First-principles data

CdCl2-type NiCl2 (R-3m), -3% biaxial strain in the (0001) plane by vdW-DF-C09 (remark: without LO-TO splitting) → maximum zone-center phonon frequency (no LO-TO splitting) 275 cm^-1
CaSe2 (I4/mmm) by GW (G₀W₀@PBE) → theoretical direct gap E_g,dir 1.240 eV
alpha-quartz SiO2, biaxially strained by +0.5% in the (0001) plane by r2SCAN → lattice parameter along the a axis 4.949 Å, length of lattice vector c 5.414 Å, ρ 2.606 g/cm^3, average nearest-neighbor distance ⟨d_NN⟩ 1.613 Å, shortest O nearest-neighbour distance 1.613 Å, largest O–ligand distance in the first coordination shell 1.617 Å [observed: unstrained SiO2 (P3221): a = 4.914, c = 5.405 Å (298 K, X-ray diffraction); unstrained SiO2 (α-quartz (low quartz), P3121): density = 2.65 g/cm³]
CdZnTe2 (Pmn2_1) by PBE → lowest zone-center optical phonon frequency (negative if imaginary) 30.36 cm^-1
Hf6TaC7 (R-3m) by PBE → ΔE_f -0.97 eV/atom
InGaAlN3 (P3m1) by PBE → bulk elastic modulus 201 GPa
Fe6GeSi (P4/mmm), +1% biaxial strain in the (001) plane by PBE → theoretical band gap 0.00 eV
Co3Pd2Ge2Si3 (Cmmm) by PBEsol (remark: doubtful) → N(E) within ~0.2 eV of E_F 0.539 states/eV per atom
As2Te3, nanosheet by GLLB-SC → electron band mass 0.12 mₑ
SrMnSi (P4/nmm) by LDA → N(E) within ~0.2 eV of E_F 0.788 states/eV per atom, spin polarisation in the vicinity of the Fermi level -11.19 %, largest single-site spin moment (m_max) 1.867 μB
In6WO12 (R-3) by r2SCAN → theoretical direct gap E_g,dir 2.737 eV
Ge3Sn (P-4m2), biaxially strained by +2% in the (100) plane by GFN1-xTB (tight binding) → mean atomic volume 26.6 Å³/atom
SrAuAs (P6_3/mmc), biaxially strained by -3% in the (10-10) plane by LDA → theoretical band gap 0.00 eV
TiWO5 (Pmm2), [010] axis strained uniaxially by -1.6% by PET-OMAD-S (machine-learned potential) → mean atomic volume 12.9 Å³/atom
Ru by PBEsol → N(E) within ~0.2 eV of E_F 0.791 states/eV per atom
SiSn (Fm-3m) by PET-MAD-S 1.6 (machine-learned potential) → relative energy vs. the R3m polymorph 262.7 meV per atom
Ge2Bi2SeTe4 (Cm) by PBEsol → mean atomic volume 30.4 Å³/atom
NaRu3Si2 (P6/mmm) by PBEsol → N(E) within ~0.2 eV of E_F 1.008 states/eV per atom, spin polarisation in the vicinity of the Fermi level -2.54 %, largest single-site spin moment (m_max) 0.456 μB
Si by GFN1-xTB (tight binding) (remark: without LO-TO splitting) → maximum zone-center phonon frequency (no LO-TO splitting) 440 cm^-1 [observed: highest zone-centre phonon = 520 cm⁻¹ (diamond cubic, single crystal, micro-Raman)]
WSSe, nanosheet, -0.75% uniaxial strain along the shortest lattice vector by GFN1-xTB (tight binding) → theoretical direct gap E_g,dir 2.156 eV
TiSiC2 (P6_3mc) by LDA → theoretical direct gap E_g,dir 1.120 eV
Zn10SSe8Te (Cm) by PET-MAD-S 1.6 (machine-learned potential) → G_H 29.69 GPa, E_VRH 76.48 GPa, Poisson's ratio (Voigt–Reuss–Hill average) 0.288, longitudinal wave velocity of the polycrystalline aggregate 4.364 km s⁻¹, transverse elastic wave velocity in the polycrystal 2.382 km s⁻¹, Debye temperature (elastic) 278.4 K
LiNbO3 (C2/m), +0.5% biaxial strain in the (001) plane by HSE06@PBE → theoretical direct gap E_g,dir 5.721 eV [observed: unstrained LiNbO3 (R3c): smallest direct gap = 4.0 eV (single crystal, 298 K, direct transition)]
Ti2V4TaNbSi8 (Amm2) by PBEsol → lattice parameter along the a axis 7.964 Å, cell parameter along the b axis 5.994 Å, length of lattice vector c 9.400 Å, ρ 5.907 g/cm^3, average nearest-neighbor distance ⟨d_NN⟩ 2.559 Å, shortest Ta nearest-neighbour distance 2.629 Å